Simulation summary

We ran DFT (PBEsol) on a (100)-oriented surface of titanium tantalum niobium carbide (Ti2TaNbC4) in I-4m2 and found that its electron work function is 3.8 eV.
When Ba2CaZrH2O4 in P4/mmm is calculated with DFT (r2SCAN), the ΔH_f is -2.6 eV atom⁻¹.
We ran HSEsol on cadmium gallium fluoride (CdGaF5) in C2/c and found that its calculated minimum direct band gap is 6.25 eV, its calculated band gap with SOC is 6.22 eV, its density is 4.89 g/cc and its signed distance to the hull of all other phases (positive above) is 7 meV per atom.
When the (001) surface of Co4CuGa9Ge2 in P2 (no spin) is calculated with r2SCAN+rVV10, the specific surface energy is 1.3 J m⁻².
When D019 trititanium aluminide is calculated with DFT (PBEsol), the mean atomic volume is 16 Å^3/atom. In the lab, it shows a volume of 16.72 Å³/atom (300 K, diffraction).
When KTi8O8N4 in P-3m1 is calculated with DFT (r2SCAN), the modulus of rigidity is 37 GPa and the E-modulus is 94 GPa.
We ran vdW-DF-cx on Rb3Rh2I9 in P63/m and found that its ΔH_f is -0.8 eV atom⁻¹.
We ran the study of a defect in HSE06 (on r2SCAN+rVV10's structures) on a Cl-for-S substitution in Rb2Ge2S5 in C2/c and found that its HSE06 defect acceptor level above the VBM is 2.06 eV, its HSE06 depth of the defect's deepest level from the nearer band edge is 1.52 eV and its dopant donor ionisation energy from the conduction-band edge calculated with HSE06 is 1.52 eV.